Formula  Symmetry  System  Functional  Remark  Cell volume per atom [A^3/atom]  measured
InAl<sub>4</sub>PAs<sub>4</sub>  R3m  under uniaxial strain of +1.5% in the [0001] direction  OFR2  -  23.4  -
AlNbO<sub>4</sub>  F-43m  -  DFT (PBEsol)  -  23.7  -
ZrNbCN  P4/mmm  -  r2SCAN meta-GGA  -  11.7  -
Ta<sub>2</sub>Nb<sub>2</sub>CN  P3m1  biaxially strained by +1% in the (11-20) plane  AM05  -  13.6  -
Cs<sub>4</sub>IrO<sub>4</sub>  C2/m  -  MACE-MPA-0 (machine-learned potential)  -  26.2  -
HfMoS<sub>3</sub>Te  P3m1  biaxially strained by +0.8% in the (0001) plane  DFT-LDA  -  20.3  -
HfSiO<sub>4</sub>  I4<sub>1</sub>/amd  biaxially strained by +2% in the (110) plane  DFT (PBEsol)  -  10.9  unstrained HfSiO4 (I41/amd): volume = 10.73 Å³/atom (diffraction)
Pb<sub>2</sub>Sn<sub>3</sub>HgTe<sub>6</sub>  Cm  -  SevenNet-l3i5 (machine-learned potential)  -  33.3  -
YAlWSe<sub>6</sub>  P312  -  r2SCAN meta-GGA  -  24.7  -
Hg3SSe2  P3m1  -  r2SCAN meta-GGA  -  28.4  -
Li2CaSiS4  I-42m  -  optB86b-vdW  -  19.1  -
chalcopyrite BeGeN<sub>2</sub>  -  -  HSE06 hybrid DFT  -  9.1  -
ZnIn<sub>2</sub>SiO<sub>6</sub>  R3  -  MACE-MPA-0+D3(BJ) (machine-learned potential)  -  10.8  -
Zr<sub>3</sub>Ti<sub>3</sub>AgIn  R3  -  r2SCAN meta-GGA  -  19.6  -
BaSrAu<sub>2</sub>P<sub>2</sub>  P-3m1  -  PBEsol+D3(BJ)  -  22.8  -
Mg<sub>4</sub>ZnS<sub>2</sub>Se<sub>3</sub>  Imm2  -  BEEF-vdW  -  24.9  -
PdCuPO  P4/nmm  -  HSE06 hybrid DFT  -  16.2  -
Ti<sub>2</sub>Rh  I4/mmm  under uniaxial strain of -3% in the [001] direction  HSE06 hybrid DFT  -  14.9  -
RuIr<sub>3</sub>  Pmmm  -  DFT-LDA  -  13.6  -
Zn3Sn3SbP5  Cm  -  r2SCAN meta-GGA  -  23.9  -
CaPdAs  P-6m2  -  DFT (PBEsol)  -  20.6  -
HfRhNiZn  I-4m2  -  DFT (PBEsol)  -  14.2  -
Cu<sub>2</sub>ZnCl<sub>4</sub>  P-42m  -  r2SCAN+D3(BJ)  -  20.8  -
1T-NbTe<sub>2</sub>  -  under uniaxial strain of -1.5% in the [1-100] direction  rev-vdW-DF2  -  27.6  unstrained NbTe2 (C2/m): volume = 26.20 Å³/atom (diffraction)
Ta<sub>5</sub>Pd<sub>2</sub>  I4/mmm  biaxially strained by +0.8% in the (001) plane  r2SCAN meta-GGA  -  17.2  -
Mn<sub>3</sub>Co  P6<sub>3</sub>/mmc  -  vdW-DF2  -  11.2  -
ScSi  Pnma  -  DFT (PBEsol)  -  17.6  -
ω-Fe  P6/mmm  -  DFT (PBEsol)  doubtful  10.3  Fe (Im-3m): volume = 11.70 Å³/atom (8 K, diffraction)
V<sub>2</sub>Ag  Fmmm  -  PET-MAD-S 1.6 (machine-learned potential)  -  14.7  -
Ba<sub>4</sub>In<sub>3</sub>Ga<sub>3</sub>Si<sub>2</sub>  Imm2  -  vdW-DF2  -  34.2  -
Zn<sub>2</sub>Hg<sub>2</sub>Se<sub>3</sub>Te  P3m1  -  N12-SX  -  27.7  -
WMoRh<sub>2</sub>  Pmmm  -  HSE06 hybrid DFT  -  14.3  -